Simulation summary

At the DFT-r2SCAN level, FeLi2Te2 (P-4m2, No. 115) (FM ordering) shows a magnetic moment of 0.8 μB per atom.

At the DFT-PBE level, CdMnPI (P3m1, No. 156) shows a magnetic moment of 1.0 μB per atom.

At the DFT-PBE level, WVS4 (P-6m2, No. 187) shows a magnetic moment of 0.1 μB per atom.

According to DFT-r2SCAN, CrMo2Hf3N6 (P3m1, No. 156) (remark: not the ground state) has a magnetic moment of 0.2 μB per atom.

According to DFT-PBE, NiFe (C2/m) (+0.8% uniaxial strain along [001]) has a magnetic moment of 1.6 μB per atom. Experiment gives unstrained Fe0.5Ni0.5 (alloy, Fm-3m) a saturation moment per atom of 1.65 μB (magnetisation).

According to revPBE, PtCo6Fe (P4/mmm, No. 123) (under biaxial strain of +1.5% in the (110) plane, other dimensions fixed) has a magnetic moment of 1.6 μB per atom.

According to revTPSS, VO2 (Pmc2_1, No. 26) ((001) in-plane biaxial strain of +3%) (remark: not the ground state) has a magnetic moment of 0.0 μB per atom.

According to HSEsol, Ge2VBiS5 (P3m1, No. 156) (under an applied pressure of 1.5 GPa) has a magnetic moment of 0.2 μB per atom.

According to PBE+U, Zn3Co8Gd (R3m, No. 160) has a magnetic moment of 0.4 μB per atom.

At the WC level, AlV2O4 (Fd-3m) (started as Imma) (remark: not the ground state) shows a magnetic moment of 0.6 μB per atom.

According to DFT-r2SCAN, wolframite WNiO4 (ferromagnetic (100) sheets with alternating magnetization) has a magnetic moment of 0.0 μB per atom.

According to DFT-r2SCAN, NiMnSb (F-43m, No. 216) (constrained to the MnPtSb lattice) has a magnetic moment of 1.4 μB per atom. As measured, unstrained NiMnSb (C1b, F-43m) has a saturation moment per atom of 1.28 μB.

At the DFT-r2SCAN level, Ag2CdV2O7 (P-421m) shows a magnetic moment of 0.0 μB per atom.

According to PW91, CaCu5-type Co5La has a magnetic moment of 1.2 μB per atom. In the lab, it shows a saturation moment per atom of 1.18 μB (CaCu5 type, 4.2 K).

According to DFT-PBEsol, VTi3O8 (P-4m2, No. 115) (uniaxial strain ε = +3% along [001]) has a magnetic moment of 0.1 μB per atom.

At the DFT-PBE level, ScGdO3 (Pnma, No. 62) (uniaxial [100] strain of +3%, laterally clamped) shows a magnetic moment of 1.4 μB per atom.